Within PW91, the (11$\bar{2}$0) facet of ZnSnAsSb (R3m, no. 160) (4.3-Å-thick slab) is found to have an electron affinity of 4.14 eV.
The (010) facet of ordered Sn$_{0.5}$Ge$_{0.5}$O$_{2}$ (Cmmm, no. 65) (9.8-Å-thick slab) was studied in PBE (remark: doubtful: it includes the strain energy of another functional's geometry), where its surface energy equals 0.99 J/m².
As measured, Mo (bcc, Im-3m) has a mean surface energy of 2.2 J/m². Within r²SCAN, the (110) facet of Mo (8.9-Å-thick slab) is found to have a surface energy of 3.08 J/m².
Within PBE, wolframite-type ScNbO$_{4}$ (P2/c, no. 13) (remark: doubtful: it includes the strain energy of another functional's geometry) is found to have an energy of formation of -3.08 eV per atom.
The (11-20) surface of YInN2 (R-3m) (6.9 Å film) was studied in HSE06@PBE, where its ionization potential equals 4.55 eV.
A (100) film of InGaAlAs3 (about 8 Å thick ({100} on the underlying tetragonal axes), with P for the outermost As) was studied in PBEsol, where its electron affinity equals 4.20 eV.
In the lab, the (110) surface of InP (F-43m) shows an ionisation energy of 5.85 eV ((110) face, photoemission). The (110) surface of zinc-blende InP (F-43m) (16.6 Å film) was studied in HSE06@PBE, where its ionization potential equals 5.57 eV.
The (11$\bar{2}$0) facet of Hg$_{2}$Zn$_{2}$Se$_{2}$TeS (R3m, no. 160) (8.6-Å-thick slab) was studied in LDA (remark: doubtful: it includes the strain energy of another functional's geometry), where its surface energy equals 0.24 J/m².
Zn substituting for Cu (site 1 of 3) in RhCuAl2 (Pmm2) (1 in 6) was studied in r²SCAN, where its lattice constant a equals 2.975 Å, its lattice constant b equals 6.044 Å, its lattice constant c equals 8.821 Å, its mean distance from the doped site to its 8 nearest neighbours equals 2.630 Å and its change in volume per atom equals 1.073 %.
Neutral nitrogen at an interstitial site in NiAs-type MnTe (Mn-rich environment, 36 atoms per supercell) was studied in PBEsol (remark: doubtful: it includes the strain energy of another functional's geometry), where its defect formation energy equals 1.19 eV.
Within LDA, Ni$_{3}$Cu$_{2}$Ag$_{3}$Sn$_{4}$ (P2/m, no. 10) is found to have a density of states within about 0.4 eV of the Fermi level of 0.423 states/eV per atom.
Within PBE, neutral hydrogen at an interstitial site in ordered Si$_{0.5}$Ge$_{0.25}$Sn$_{0.25}$ (P3m1, no. 156) (32-atom simulation cell, with respect to the elemental phases) (remark: doubtful: it includes the strain energy of another functional's geometry) is found to have a defect formation energy of 0.95 eV.
Within r²SCAN, ZnCdIn$_{4}$O$_{8}$ (I$\bar{4}$m2, no. 119) is found to have a lattice constant a of 6.429 Å and a lattice constant c of 9.090 Å.
Measurements on Ta0.75Nb0.25 (alloy, Im-3m) find a Debye temperature of 260 K. ordered Ta$_{0.75}$Nb$_{0.25}$ (Fm$\bar{3}$m, no. 225) was studied in PBEsol, where its longitudinal speed of sound in a polycrystal equals 4.385 km/s, its transverse speed of sound in a polycrystal equals 2.075 km/s and its elastic Debye temperature equals 267.1 K.
Within SevenNet-l3i5 (machine-learned potential), BiRuO$_{3}$ (R3c, no. 161) is found to have an elastic constant C44 of 54.86 GPa and a Poisson's ratio (Hill average) of 0.369.
The (11$\bar{2}$0) facet of CrCdSTe (P3m1, no. 156) (3.8-Å-thick slab) was studied in MACE-MPA-0 (machine-learned potential), where its surface energy equals 0.10 J/m².